{"formula": "KNaTe", "sg": "Pnma", "xc": "r2SCAN+rVV10", "volume [Å³/atom]": 33.2, "measured": "volume 33.78 Å³/atom (diffraction)"}